GGA-PBEsol gives MgZnTe2 (Pmn21, #31) a cell volume per atom of 30.6 Å3/atom.
GGA-PBEsol predicts that Ge3Sn2Pb3 (Fmm2, #42) has a cell volume per atom of 32.1 Å3/atom.
GGA-PBEsol predicts that Rb5AuO2Te (P4/mmm, #123) has a cell volume per atom of 33.0 Å3/atom.
HSE gives mcbirneyite (Cu3V2O8) a cell volume per atom of 12.7 Å3/atom. Measurements on Cu3V2O8 (P-1) find a volume of 11.98 Å³/atom (diffraction).
r²SCAN predicts that CuAgGe2P2S2 (Pm, #6) has a cell volume per atom of 20.1 Å3/atom.
SevenNet-l3i5+D3(BJ) (machine-learned potential) gives RbNa2AsCl6 (R-3, #148) a cell volume per atom of 30.1 Å3/atom.
MS-PBEl gives PbCdSn2Te4 (Pmmm, #47) a cell volume per atom of 31.5 Å3/atom.
GGA-PBEsol predicts that LuBiO4 (P21/c, #14) has a cell volume per atom of 13.0 Å3/atom.
r²SCAN predicts that Hf2V2SiGe (Cmcm, #63) has a cell volume per atom of 16.1 Å3/atom.
r²SCAN+D3(BJ) gives YTaN2O (Pmc21) a cell volume per atom of 12.9 Å3/atom.
HSE predicts that BaMg2SbBi (Cm, #8) has a cell volume per atom of 33.2 Å3/atom.
r²SCAN gives ScRh4 (I4/m, #87) a cell volume per atom of 14.7 Å3/atom.
PET-OMAD-S (machine-learned potential) predicts that YZr2Ga (Cmcm, #63) has a cell volume per atom of 22.8 Å3/atom.
PET-OMat-S (machine-learned potential) predicts that K2In3 (I4/mmm, #139) has a cell volume per atom of 38.2 Å3/atom.
r²SCAN+rVV10 predicts that Pt4Cu (I4/m, #87) has a cell volume per atom of 14.5 Å3/atom.
r²SCAN gives Pd8Al (I4/mmm, #139) a cell volume per atom of 14.7 Å3/atom.